{"formula": "Al5PBi2Sb2", "sg": "R3m", "case": "+1.6% biaxial strain in the (0001) plane", "xc": "PET-OMat-S (machine-learned potential)", "energy relative to the unstrained cell [meV/atom]": 4.887, "mean in-plane stress, positive in tension [GPa]": 1.597}
{"formula": "Mg1 Te3 Zn2", "sg": "P3m1, no. 156", "xc": "M06", "calculated smallest direct gap [eV]": 2.691}
{"formula": "LaIn2SbTe6", "sg": "Pm", "xc": "rev-vdW-DF2", "calculated smallest direct gap [eV]": 0.733}
{"formula": "S2 V1", "sg": "R-3m, no. 166", "case": "ε_biax = +1.6% in the (0001) plane, all other strains zero", "xc": "HSE06+D3(BJ)", "remark": "without LO-TO splitting", "highest zone-center phonon [cm-1]": 459, "expt.": "unstrained S2 V1 (P-3m1): highest zone-centre phonon = 390 cm⁻¹ (powder, 5 K, far-infrared absorption in a CsI pellet)"}